Simulation summary

According to HSE06, Mg<sub>3</sub>HgSe<sub>4</sub>(100) surface [#215] (top layer Hg (out of MgHg), then 2 Se, from the bulk band edges) has a CBM depth below vacuum of 4.20 eV.

At the r2SCAN+rVV10 level, the (010) surface of AgInSeS [Cc] (ending in InSeS over Ag, from the bulk band edges) shows a CBM depth below vacuum of 5.16 eV.

According to r2SCAN+rVV10, SrCaZnSbAs(010) surface [#36] (top layer Sr, then As, from the bulk band edges) has a CBM depth below vacuum of 1.21 eV.

At the r²SCAN level, Be<sub>5</sub>Te<sub>3</sub>Se<sub>2</sub>(100) surface [#119] (top layer Be<sub>5</sub>Te<sub>3</sub>Se<sub>2</sub>, then Be<sub>5</sub>Te<sub>3</sub>Se<sub>2</sub>, from the bulk band edges) shows a CBM depth below vacuum of 3.15 eV.

At the r2SCAN+rVV10 level, the (010) surface of C12H24MgO2 [P-1] (ending in H (out of H2C) over H (out of 4 H), H, half a plane of C, half a plane of C, 3 H (out of 4 H), H, HC (out of H2C) and H2C, from the bulk band edges) shows a CBM depth below vacuum of -0.25 eV.

At the HSE06 level, zinc-blende ZnSe(110) surface [#216] (top layer ZnSe, then ZnSe, from the bulk band edges) shows a CBM depth below vacuum of 3.86 eV. Experiment gives it an electron affinity of 4.12 eV ((110) face, photoemission ionisation energy minus band gap).

At the r2SCAN+rVV10 level, the (100) surface of CdAs2 [I4122] (ending in As over 2 Cd, from the bulk band edges) shows a CBM depth below vacuum of 4.72 eV.

According to r²SCAN, HZO(100) surface [#14] (top layer O, then Hf, from the bulk band edges) has a CBM depth below vacuum of 2.64 eV.